Calculated properties

Compound	Symmetry	System	Functional	Remark	Result	experiment
tungsten(IV) sulfide (WS<sub>2</sub>)	P6<sub>3</sub>/mmc	-	rev-vdW-DF2	-	atomic volume 18 Å³/atom	volume 17.68 Å³/atom (diffraction)
ZrSeF<sub>2</sub>	P4/mmm	substitutional Nb impurity at the Zr site (NbZr), 1 out of 8	HSE06	-	calculated E<sub>gap</sub> (HOMO-LUMO) 0.920 eV; total spin moment per cell 1 μB; largest local magnetic moment (spin contribution) 0.618 μB	-
C54-titanium disilicide	-	-	PW91	-	average DOS within approximately ±0.4 eV of the Fermi level 0.362 states/eV per atom	-
ordered GaAs<sub>0.875</sub>Sb<sub>0.125</sub>	Cm	-	PBEsol	-	cell length a 7.033 angstrom; lattice parameter b 4.062 angstrom; lattice parameter c 26.69 angstrom	-
HfTa2O6	P-3m1	(11-20) surface, 5.4 Å film	PBEsol	-	calculated minimum direct energy gap 0.176 eV	-
Hf2ZrC3	P-3m1	neutral Zr vacancy, 24-atom cell, from the pure elements	PBE	doubtful: it includes the strain energy of another functional's geometry	E<sub>f</sub> 9.2 eV	-
hexagonal cadmium(II) telluride	-	(10-10) facet, 7.9 Å thick	PBE+D3(BJ)	doubtful: it includes the strain energy of another functional's geometry	E<sub>surf</sub> 0.3 J m⁻²	-
FeCoNi	I4mm	-	EAM (force field)	without LO-TO splitting	highest optical phonon frequency at Γ 263 cm⁻¹	-
SnMoS<sub>4</sub>	P-6m2	substitutional Nb impurity at the Mo site (NbMo), 1 out of 4	PET-OMAD-S+D3(BJ) (machine-learned potential)	-	substitutional energy -1.1 eV	-
ZrSn<sub>2</sub>Se<sub>6</sub>	C2/m	free-standing 2D crystal, 1L	rev-vdW-DF2	-	nearest-neighbor distance averaged over all atoms 2.714 angstrom; vertical height h between the lowest and highest atoms 3.236 angstrom; cell length a 3.820 angstrom; lattice parameter b 19.98 angstrom	-
hexagonal La2O3	P-3m1	neutral O vacancy (6-fold site), under +1.5% of biaxial strain in the (0001) plane, 30-atom cell, La-rich	PET-OMat-S (machine-learned potential)	-	E<sub>f</sub> 0.6 eV	-
HfWC	P3m1	-	PBEsol	-	K<sub>0</sub> 251 GPa	-
Mg2CdZnO4	P3m1	-	PBE+D3(BJ)	-	directionally averaged hole effective mass (harmonic mean) 1.116 mₑ	-
NaSbTe<sub>2</sub>	R-3m	(11-20) facet, 4.4 Å thick	LDA	-	calculated minimum direct energy gap 1.510 eV	bulk NaSbTe2 (alloy, Fm-3m): band gap 0.47 eV
Na<sub>2</sub>NiAlF<sub>7</sub>	Imma	neutral Li interstitial (Li<sub>i</sub>), 44-atom supercell, referenced to the pure elements	r2SCAN	doubtful: it includes the strain energy of another functional's geometry	E<sub>f</sub> 0.3 eV	-
ordered InSb<sub>0.75</sub>As<sub>0.25</sub>	P-43m	-	HSE06	doubtful: it includes the strain energy of another functional's geometry	ΔE<sub>mix</sub> vs. F-43m InAs and F-43m InSb 16.25 meV atom⁻¹	-
ordered TaAs<sub>0.5</sub>P<sub>0.5</sub>	Imm2	substitutional Nb impurity at the Ta site (NbTa) (next to 2 As and 4 P), x_Nb = 25%	r2SCAN	-	average DOS within approximately ±0.4 eV of the Fermi level 0.182 states/eV per atom	-
PtNiAl<sub>2</sub>	I4/mmm	substitutional Au impurity at the Pt site (AuPt), 1 out of 8	LDA	doubtful: it includes the strain energy of another functional's geometry	substitutional energy 1.4 eV	-
WC-type HfS	P-6m2	-	optB88-vdW	-	calculated energy band gap 0.0 eV	-
Tl<sub>2</sub>BiSbSe<sub>4</sub>	C2/m	-	HSE06	doubtful: the step to a band edge, which was taken from another method's bands, may not hold here	calculated energy band gap 0.0 eV	-
TaZrN	P4/nmm	-	PBEsol	-	E<sub>f</sub> -0.9 eV per atom	-
Ba<sub>3</sub>Al<sub>3</sub>SiGe<sub>2</sub>	R32	(10-10) facet, 8.7 Å thick	PBE	-	average DOS within approximately ±0.2 eV of the Fermi level 0.590 states/eV per atom	-
ordered LiGa<sub>0.5</sub>Al<sub>0.25</sub>In<sub>0.25</sub>O<sub>2</sub>	C2	-	PBE+D3(BJ)	doubtful: it includes the strain energy of another functional's geometry	E<sub>f</sub> -2.1 eV per atom	-
Ge<sub>2</sub>Al<sub>2</sub>Se<sub>5</sub>	P-3m1	-	LDA	doubtful	average DOS within approximately ±0.2 eV of the Fermi level 0.034 states/eV per atom	-
BaAg<sub>2</sub>SnSe<sub>4</sub>	I222	neutral Ag-on-Sn antisite defect (AgSn), 32-atom supercell	B3LYP	-	calculated E<sub>gap</sub> (HOMO-LUMO) 0.907 eV; total spin moment per cell 1 μB; largest local magnetic moment (spin contribution) 0.155 μB	-
In<sub>3</sub>AlGa<sub>2</sub>P<sub>3</sub>As<sub>3</sub>	Cm	-	GFN1-xTB (tight binding)	-	K<sub>0</sub> 63 GPa	-
SnGeSiN<sub>4</sub>	P2<sub>1</sub>/m	(010) facet, 4.7 Å thick	PBE	-	CBM depth below vacuum 5.5 eV	-
FeNiB<sub>2</sub>	Amm2	(010) facet, 4.3 Å thick	PBEsol	-	total magnetic moment per atom 0.3 μB/atom	-
GaAl3Sb4	R3m	(11-20) surface, 11.0 Å film	PBE	-	CBM depth below vacuum 4.2 eV	-
NaBiAsBr	R3m	free-standing 2D crystal, number of layers: 2	r2SCAN	doubtful	work function Φ 3.3 eV	-
calcite calcium carbonate	R-3c	substitutional N impurity at the O site (NO), 1 out of 24	AM05	-	total spin moment per cell 1 μB; largest local magnetic moment (spin contribution) 0.761 μB	-
beta-tin-type indium monoantimonide	-	substitutional Hg impurity at the In site (HgIn), doped with 25% mercury and biaxially strained by -1% in the (001) plane	BLYP	-	average DOS within approximately ±0.4 eV of the Fermi level 0.413 states/eV per atom	-